crystal & method & result & experimental value \\
\hline
cubic Laves phase GdAl$_{2}$ & rVV10 & lattice constant a 7.901 Å & a = 7.902 Å (MgCu2 type, X-ray diffraction) \\
yellow-phase CsPbI$_{3}$ & AM05 & lattice constant a 10.794 Å; lattice constant b 4.826 Å; lattice constant c 18.046 Å & a = 10.434, b = 4.79, c = 17.761 Å (293 K, diffraction, on the paper's own axes) \\